Computed values

| compound | space group | case | experimental value | theory | result |
|---|---|---|---|---|---|
| rock-salt YAs | Fm-3m | - | a = 5.786 Å (diffraction) | DFT-r2SCAN | lattice constant a 5.825 Å |
| Al4GaP5 | I-4, tetragonal | Se_{P} (next to 4 Al), 1 of 15 replaced | - | DFT-PBEsol | lattice constant a 8.631 Å; lattice constant c 5.497 Å; mean distance from the doped site to its 4 nearest neighbours 2.517 Å; change in volume per atom 0.349 % |
| AlInN2 | R-3m, rhombohedral | - | - | DFT-PBE | lattice constant a 3.103 Å; lattice constant c 15.42 Å; density 6.580 g/cm³; mean distance to the nearest neighbour 2.158 Å; mean distance from Al to its 6 nearest neighbours 2.107 Å |
| Bi2O2Se (bismuth oxyselenide) | I4/mmm, tetragonal | Cl_{Se}, 1 of 5 replaced | - | DFT-PBE | lattice constant a 3.968 Å; lattice constant c 12.23 Å; mean distance from the doped site to its 20 nearest neighbours 3.604 Å; change in volume per atom 0.687 % |
| KRbCl2 | P4/mmm, tetragonal | Sr_{K}, 1 of 8 replaced | - | DFT (LDA) | lattice constant a 4.452 Å; lattice constant c 6.305 Å; mean distance from the doped site to its 6 nearest neighbours 2.894 Å; change in volume per atom 2.366 % |
| TiZrBa2O6 | Amm2, orthorhombic | - | - | DFT-PBEsol | lattice constant a 8.087 Å; lattice constant b 5.850 Å; lattice constant c 5.886 Å |
| HfZr2N3 | I4/mmm | C substituting for N (next to 4 Hf and 2 Zr), 16.7% C | - | DFT-r2SCAN | lattice constant a 3.239 Å; lattice constant c 13.77 Å; mean distance from the doped site to its 6 nearest neighbours 2.287 Å; change in volume per atom 1.238 % |
| Li2SeO4 (lithium selenate) | Cmcm, orthorhombic | - | - | DFT-PBEsol | lattice constant a 5.716 Å; lattice constant b 8.551 Å; lattice constant c 6.220 Å; density 3.427 g/cm³; mean distance to the nearest neighbour 1.760 Å; mean distance from Se to its 4 nearest neighbours 1.667 Å |